Ta₂O₅ (space group No. 65) (under uniaxial strain of +1.5% in the [001] direction) was studied in BLYP, where its calculated band gap equals 2.14 eV. Experiment gives unstrained Ta2O5 (Amm2) a band gap of 4.0 eV (powder, diffuse reflectance).

Within DFT-PBEsol, GeSn₂N₄ (space group No. 6) is found to have a mean electron effective mass of 0.14 electron masses.

V₄SrCs₂O₁₂ (space group No. 123) (under uniaxial strain of +3% in the [001] direction) was studied in DFT-PBEsol, where its hole mass (harmonic mean over directions) equals 3.126 m_e, its energy relative to the unstrained cell equals 2.803 meV/atom and its uniaxial stress, positive in tension equals 1.777 GPa.

WSSe (space group No. 164) was studied in PBE+D3(BJ), where its bulk modulus equals 62 GPa.

Within HSE06@PBE, Cd₂MgS₃ (space group No. 156) (lattice fixed to that of MgZn₂S₃) is found to have a calculated smallest direct gap of 2.979 eV.

Within WC, ordered Hf₀.₅Ti₀.₅Ge (space group No. 59) is found to have a volume of 17.2 Å³ per atom.

Within MACE-MPA-0 (machine-learned potential), Ti₅C₂N₃ (space group No. 166) is found to have a lowest optical phonon at the zone centre (negative if imaginary) of 131.9 cm⁻¹.

Within PBE+D3(BJ), Pt₃HfS₈ (space group No. 12) is found to have a formation energy of -0.70 eV per atom.

Within rev-vdW-DF2, Al₂NAs (space group No. 156) (under 2 GPa pressure) is found to have a density of states within about 0.4 eV of the Fermi level of 0.241 states/eV per atom.

Within MACE-MPA-0 (machine-learned potential), In₃Cu (space group No. 123) (remark: without LO-TO splitting) is found to have a highest zone-center phonon frequency of 121 cm⁻¹.

Within DFT-PBEsol, CuAu-ordered Ga₀.₅Al₀.₅N (shear strain of +3% between the [110] and [001] directions) is found to have a static dielectric constant of 9.4.

Within PBE+D3(BJ), AlBNP (space group No. 187) (under uniaxial strain of -2% in the [11-20] direction) is found to have an energy relative to the unstrained cell of 6.988 meV/atom and a uniaxial stress, positive in tension of -7.963 GPa.